Calculated properties

At the HSE06 level, PdTl2KCl5 (No. 123) shows a theoretical band-gap energy of 2.14 eV.

As measured, CaSi2 (I41/amd) has a band gap of 0 eV (a metal, no gap). At the r²SCAN level, alpha-ThSi2-type CaSi2 shows a theoretical band-gap energy of 0.00 eV.